DFT results

We ran PET-OMAD-S (machine-learned potential) on Hf3ZrSn2 (P-4m2) and found that its lowest zone-center optical phonon frequency (negative if imaginary) is 62.76 cm⁻¹.
When LiCu₃TiTe₄ (#215) (+1.5% biaxial strain in the (111) plane) is calculated with r²SCAN, the static k value is 9.6.
We ran r2SCAN+D3(BJ) on ordered SnS₁.₅Te₀.₅ (#6) and found that its E_form is -0.44 eV atom⁻¹.
When MoCo₃Al₂ (#123) is calculated with HSE12, the V/N is 11.4 Å³/atom.
When Be₂Hg₂STe₃ (#25) is calculated with HISS, the lowest zone-center optical phonon frequency (negative if imaginary) is 15.53 cm⁻¹.
We ran r2SCAN+D3(BJ) on SrHOBr (P63mc) (on the lattice of SrHOCl) and found that its static k value is 5.8.
When Au2Sn (I4/mmm) is calculated with GGA-PBEsol, the E_form is -0.12 eV atom⁻¹.
When Cd₂Sn₂AsSb₃ (#5) is calculated with SevenNet-l3i5 (machine-learned potential), the bulk modulus is 40 GPa.
We ran HISS on SrPtSn2Si (I4mm) and found that its DOS within ~0.2 eV of E_F is 0.202 states/eV per atom.
When L12 TiRh₃ (+3% uniaxial strain along [111]) is calculated with GGA-PBEsol, the lowest zone-center optical phonon frequency (negative if imaginary) is 152.4 cm⁻¹.
We ran HSEsol on InGa₃N₂As₂ (#160) and found that its calculated band gap is 0.00 eV.
We ran PET-MAD-S 1.6 (machine-learned potential) on CdZn3Se3Te (R3m) (on the lattice of MgZn3Se3Te) (remark: without LO-TO splitting) and found that its highest phonon wavenumber at q = 0 (without LO–TO splitting) is 238 cm⁻¹.
We ran GGA-PBEsol on Ba₂SrSc (#99) and found that its DOS within ~0.2 eV of E_F is 1.430 states/eV per atom, its Hill shear modulus is 9.26 GPa, its VRH Young's modulus is 22.70 GPa, its isotropically averaged Drude plasma energy is 2.022 eV, its ħω_p,ab is 2.028 eV and its unscreened plasma frequency along c is 2.011 eV.
We ran rev-vdW-DF2 on CuIn3Sb2Te2 (P-4m2) (-3% uniaxial strain along [100]) (remark: doubtful: the cell isn't fully relaxed) and found that its V/N is 33.7 Å³/atom.
When BaTe (Fm-3m) at ambient pressure is measured, the volume is 42.62 Å³/atom (diffraction). When B2 BaTe (at 3 GPa) is calculated with HSE, the V/N is 35.0 Å³/atom.
When Sr₂CdAsSb (#36) (+1.5% biaxial strain in the (010) plane, other dimensions held) is calculated with HSE, the calculated band gap is 0.90 eV.
When Sr₄ZrPb₃O₁₂ (#2) (+1.6% biaxial strain in the (010) plane, other dimensions held) is calculated with r²SCAN (remark: without LO-TO splitting), the highest phonon wavenumber at q = 0 (without LO–TO splitting) is 664 cm⁻¹.
When Ge₂BiGaTe₅ (#8) is calculated with rev-vdW-DF2 (remark: doubtful: the gap is so narrow that the bands may be inverted), the hole effective mass m_h* harmonically averaged over directions is 0.157 mₑ.
When Mg2ScZrAu2Cu2 (P-4m2) is calculated with rSCAN, the calculated band gap is 0.00 eV.
We ran HSE on AsGa2Al2N5 (R3m) and found that its E_form is -0.47 eV atom⁻¹.
We ran PBEsol+D3(BJ) on AgSnSb (#216) (+0.75% uniaxial strain along [001]) and found that its elastic strain energy is 0.115 meV per atom and its applied uniaxial stress (σ > 0 for tension) is 0.257 GPa.
When InVO₄-I is calculated with HSE, the lowest zone-center optical phonon frequency (negative if imaginary) is 47.68 cm⁻¹.
When Cu2HgSiSeTe3 (Cm) is calculated with HSE, the E_form is -0.28 eV atom⁻¹.
When BaSrO4 (Pmmm) (1 + 1 superlattice) is calculated with AFQMC, the cohesive energy (E_coh) is 4.459 eV atom⁻¹.
When CSi₉ (#44) is calculated with r²SCAN, the ρ is 2.468 g/cm³, the average distance from each atom to its closest neighbor is 2.177 Å, the lattice parameter along the a axis is 3.680 Å, the b-axis lattice constant is 18.57 Å, the unit-cell edge length c is 5.212 Å and the C-site bond length averaged over the 4 nearest neighbours is 2.017 Å.
We ran OFR2 on ZnCN₂ (#166) and found that its effective mass of electrons is 0.70 mₑ.
When Cd₃In₃P₃Se₂S (#8) (at 1.5 GPa) is calculated with mTASK, the calculated band gap is 2.08 eV.
We ran GGA-PBEsol on MgCdZn4S6 (Pmm2) (remark: without LO-TO splitting) and found that its highest phonon wavenumber at q = 0 (without LO–TO splitting) is 401 cm⁻¹.
When MoRhNi (P63/mmc) (on the lattice of TaRhNi) is calculated with GGA-PBEsol, the total magnetic moment per atom is 0.26 μB per atom.
We ran r²SCAN on Rb4MgP2 (R-3m) and found that its hole effective mass m_h* harmonically averaged over directions is 2.450 mₑ.
We ran GGA-PBEsol on Ga₂Te₅ (#87) (-1.2% uniaxial strain along [001]) and found that its elastic strain energy is 0.850 meV per atom and its applied uniaxial stress (σ > 0 for tension) is -0.755 GPa.
When LaCuAl₅ (#123) is calculated with SCAN+rVV10, the DOS within ~0.2 eV of E_F is 0.347 states/eV per atom.